According to revPBE+D3(BJ), trigonal AsIn3NSb (space group P3m1) (at 0.5 gigapascals) has an electronic density of states near the Fermi level (within about 0.4 eV) of 0.143 states/eV per atom. According to WC, NaLiLa2Sn4O12 (space group Pm) (remark: doubtful: it includes the strain energy of another functional's geometry) has an E_f of -2.21 eV atom⁻¹. At the rev-vdW-DF2 level, WMoS2Se2 (space group R3m) shows a calculated lowest direct band-gap energy E_dir of 1.508 eV. As measured, WMoS2Se2 (alloy, P63/mmc) has an optical gap of 1.74 eV (nanostructure, UV-Vis absorbance). According to RPBE, cubic InPtSn (space group F-43m) has an atomic volume of 23.3 Å³/atom. At the DFT (PBE) level, hexagonal C2NbV (space group P-6m2) ((0001) biaxial strain, ε = -4.5%) shows a relative change in the (0001) interplanar spacing of 2.043 %. According to PW91, Ni3Si (space group Pm-3m) has a mean Fermi speed of 1.624 10⁵ m/s, a G_VRH of 113.9 GPa, an E_VRH of 294.1 GPa, a c11 of 340.0 GPa, a c12 of 181.5 GPa and a c44 of 145.3 GPa. In the lab, Ni3Si (Pm-3m) shows a Young's modulus of 139.3 GPa. At the PBE0 level, CdZnSe2 (space group P-4m2) shows a calculated energy gap of 2.56 eV. In the lab, CdZnSe2 (alloy, F-43m) shows a band gap of 2.1 eV (experimental value quoted from Adachi's 2009 compilation). At the DFT (PBEsol) level, LiBaAs (space group P-6m2) (+2.4% biaxial strain in the (0001) plane, other dimensions held) shows an energy relative to the unstrained structure of 8.903 meV per atom and a mean in-plane stress σ∥ (positive = tensile) of 2.175 GPa. At the MACE-MPA-0 (machine-learned potential) level, rhombohedral ordered In0.5Al0.5P0.5Sb0.5 (space group R3m) (remark: without LO-TO splitting) shows a highest Γ-point phonon frequency of 410 cm⁻¹. At the DFT (PBEsol) level, orthorhombic AuCoGe2 (space group Pmn2_1) shows an electronic density of states near the Fermi level (within about 0.2 eV) of 0.432 states/eV per atom. At the DFT (PBE) level, monoclinic Au2PdPt (space group P2/m) (uniaxially strained by +1.5% along [001], zero transverse strain) shows a calculated energy gap of 0.00 eV. According to WC, rhombohedral tin triphosphide (SnP3) (space group R-3m) (at 8 gigapascals) has an electronic density of states near the Fermi level (within about 0.2 eV) of 0.213 states/eV per atom. According to DFT (PBE), hexagonal Fe5Sc (space group P6/mmm) (at 4 gigapascals) has a magnetic moment per atom of 1.47 μB/atom. According to DFT (PBE), SnSi3O8 (space group Pmm2) (-2% uniaxial strain along [001]) has an a of 6.260 angstrom, a lattice parameter b of 6.274 angstrom, a lattice parameter c of 5.570 angstrom, a mass density of 5.024 g/cm3, a mean NN distance of 1.797 angstrom and a distance from silicon to the closest atom in its first coordination shell of 1.701 angstrom. According to DFT (LDA), orthorhombic Cu5IrTi3W (space group Amm2) (at 6 gigapascals) has a calculated energy gap of 0.00 eV. At the PET-OMat-S+D3(BJ) (machine-learned potential) level, rhombohedral IGZO (InGaZnO4) (space group R3m) ((0001) biaxial strain, ε = -1.6%) shows an atomic volume of 11.8 Å³/atom. According to MACE-MPA-0 (machine-learned potential), β-quartz silica ((10-10) biaxial strain, ε = +1.5%) has an energy relative to the unstrained structure of 4.211 meV per atom and a mean in-plane stress σ∥ (positive = tensile) of 3.208 GPa. At the optB88-vdW level, orthorhombic Al2O5Si (space group Cmcm) shows a calculated lowest direct band-gap energy E_dir of 5.455 eV. When Al2O5Si (Pnma) is measured, the band gap is 9.1 eV (single crystal, XPS valence edge plus core-level electron energy loss onset). At the LAK level, KNbO3 (space group Pm-3m) (remark: without LO-TO splitting) shows a highest Γ-point phonon frequency of 479 cm⁻¹. In experiments on it, the highest zone-centre phonon is 815 cm⁻¹ (cubic, 1180 K, LO3 mode, IR reflectance). At the DFT (PBE) level, monoclinic Al9NbTa2 (space group C2/m) shows an E_f of -0.36 eV atom⁻¹. According to SCAN, B2 RhAl (space group Pm-3m) has an electronic density of states near the Fermi level (within about 0.2 eV) of 0.227 states/eV per atom. At the DFT (PBEsol) level, Ca2Nb2O7 (space group Fd-3m) (+1% biaxial strain in the (110) plane, other dimensions held) shows a mean NN distance of 2.055 angstrom, a distance from calcium to the closest atom in its first coordination shell of 2.263 angstrom and a d_max from Ca to its first coordination shell of 2.271 angstrom. According to DFT (PBEsol), orthorhombic CoMnNi6 (space group Pmm2) (uniaxial strain ε = -1% along [010]) has an a of 4.016 angstrom, a lattice parameter b of 4.886 angstrom, a lattice parameter c of 4.305 angstrom, a mass density of 9.161 g/cm3, a mean NN distance of 2.424 angstrom and a distance from nickel to the closest atom in its first coordination shell of 2.394 angstrom. At the GFN1-xTB (tight binding) level, cubic Al4NP3 (space group P-43m) shows a G_VRH of 36.79 GPa, an E_VRH of 94.60 GPa, a c11 of 107.7 GPa, a c12 of 56.49 GPa, a c44 of 46.92 GPa and a Hill-averaged Poisson ratio of 0.286.